Simulation summary

r2SCAN meta-GGA run on NaO2Cl in No. 15 finished: lowest optical phonon at the zone centre (negative if imaginary) = 78.78 cm⁻¹, mean electronic relative permittivity = 2.547, long-wavelength refractive index (mean over directions) = 1.596
DFT-LDA run on Hf2ZrS4Te2 in P3m1, at 4 GPa finished: volume = 21.1 Å³ per atom
HSE06 hybrid DFT run on BaFeRhP2 in I-4m2, +1% uniaxial strain along [001] (remark: without LO-TO splitting) finished: highest zone-center phonon = 412 cm⁻¹
SevenNet-0 (machine-learned potential) run on ScPtNiCu in Pmmm finished: volume = 14.3 Å³ per atom
HSE06 hybrid DFT run on Cs2AgBr in No. 160 finished: density = 3.479 g/cm³, mean distance to the nearest neighbour = 3.737 Å, lattice constant a = 5.212 Å, lattice constant c = 27.60 Å, mean distance from the Br site to its 6 nearest neighbours = 3.689 Å
DFT-LDA run on Na4AlInI6 in No. 12 finished: formation energy = -1.20 eV per atom
TASK run on phi-AgIn2 in I4/mcm finished: density of states within about 0.2 eV of the Fermi level = 0.353 states/eV per atom
DFT (PBEsol) run on CaAgGa2Ge in No. 107 finished: density of states within about 0.2 eV of the Fermi level = 0.233 states/eV per atom, shear modulus (Hill average) = 23.17 GPa, Young's modulus (Hill average) = 62.19 GPa, elastic constant C11 = 78.15 GPa, elastic constant C12 = 66.29 GPa, elastic constant C13 = 42.23 GPa
rev-vdW-DF2 run on WMoS3Se in No. 156 finished: lowest optical phonon at the zone centre (negative if imaginary) = 27.97 cm⁻¹
DFT (PBEsol) run on TiRuGa in Imma, on the lattice of ScRuGa finished: density of states within about 0.2 eV of the Fermi level = 1.183 states/eV per atom, Drude plasma energy (mean over directions) = 3.384 eV, resistivity times mean free path, ρλ (mean over directions) = 10.73 10⁻¹⁶ Ω m²
DFT (PBEsol) run on LaAlTa2O8 in No. 10 finished: volume = 12.2 Å³ per atom
r2SCAN meta-GGA run on L12 TaRh3, +2.25% [110]/[001] shear strain finished: density of states within about 0.2 eV of the Fermi level = 0.488 states/eV per atom, mean Fermi velocity = 5.588 10⁵ m/s, energy relative to the unstrained cell = 4.700 meV/atom, shear stress = 4.639 GPa
WC run on TiGeO4 in No. 26 (remark: doubtful: it includes the strain energy of another functional's geometry) finished: formation energy = -2.32 eV per atom
rVV10 run on As2Se3 (arsenic selenide) in No. 12, under uniaxial strain of -1.5% in the [010] direction finished: volume = 25.0 Å³ per atom; vs lab value: unstrained As2Se3 (C2/m): volume 23.13 Å³/atom (diffraction)
MACE-MPA-0 (machine-learned potential) run on GeSiO4 in P2221 finished: volume = 16.3 Å³ per atom
AM05 run on HgSe (mercury selenide) in No. 136 finished: formation energy = -0.20 eV per atom; vs lab value: HgSe (sphalerite, F-43m): formation enthalpy -58.6 kJ/mol
MACE-MPA-0 (machine-learned potential) run on Sr4SnTe5 in No. 139 finished: formation energy = -1.46 eV per atom
HSE06 hybrid DFT run on SrGaSi in No. 109 finished: density of states within about 0.2 eV of the Fermi level = 0.336 states/eV per atom
PET-MAD-S 1.6 (machine-learned potential) run on BaAu3B2 in No. 191 (remark: without LO-TO splitting) finished: highest zone-center phonon = 358 cm⁻¹
DFT (PBEsol) run on Ta3WO6 in No. 146 finished: density of states within about 0.4 eV of the Fermi level = 0.535 states/eV per atom, elastic constant C11 = 315.3 GPa, elastic constant C12 = 254.2 GPa, elastic constant C13 = 202.7 GPa, elastic constant C33 = 509.9 GPa, elastic constant C44 = 109.4 GPa
DFT (PBEsol) run on RbKO2 in C2/c, +2.25% uniaxial strain along [001], other dimensions held (remark: without LO-TO splitting) finished: highest zone-center phonon = 839 cm⁻¹
HSE06 hybrid DFT run on CuAuAl2S4 in No. 82 finished: formation energy = -0.85 eV per atom
DFT (PBEsol) run on γ-tellurium dioxide, +3% [010]/[001] shear strain (remark: without LO-TO splitting) finished: highest zone-center phonon = 777 cm⁻¹; vs lab value: unstrained TeO2 (alpha-TeO2 tetragonal, P41212): highest zone-centre phonon 784 cm⁻¹ (single crystal, polarized Raman)
HISS run on Ti5W4 in No. 164 finished: density of states within about 0.2 eV of the Fermi level = 0.740 states/eV per atom
MACE-MPA-0 (machine-learned potential) run on ScPO4 in Cmmm finished: lowest optical phonon at the zone centre (negative if imaginary) = 71.75 cm⁻¹
HSE06 hybrid DFT run on Gd3AlC in Pm-3m, -3.6% biaxial strain in the (001) plane finished: lowest optical phonon at the zone centre (negative if imaginary) = -222.3 cm⁻¹
PBEsol+D3 run on CaSnSeO6 in P312 finished: volume = 12.8 Å³ per atom
DFT (PBEsol) run on CsZnSbBr4Cl2 in No. 5 finished: electron effective mass = 1.03 electron masses
HSE06 hybrid DFT run on K5H4F in No. 166, +2.4% [0001]/[11-20] shear strain finished: computed band gap = 4.52 eV
HSE06 hybrid DFT run on Sr2Sn4Sb3As in No. 8 (remark: doubtful: the gap is so narrow that the bands may be inverted) finished: electron effective mass = 0.18 electron masses
PBEsol on HSE06 bands with spin–orbit coupling run on LiZn2AlO4 in No. 121 finished: electron mobility at 300 K (mean over directions) = 149.9 cm²/(V s), electron mobility at 300 K (in the basal plane) = 146.2 cm²/(V s), electron mobility at 300 K (along c) = 157.3 cm²/(V s)
HSE06 hybrid DFT run on NiCu in Amm2, on the lattice of RhCu finished: density of states within about 0.2 eV of the Fermi level = 0.283 states/eV per atom, spin polarisation near the Fermi level = -11.89 %, largest spin moment on one atom = 1.020 μB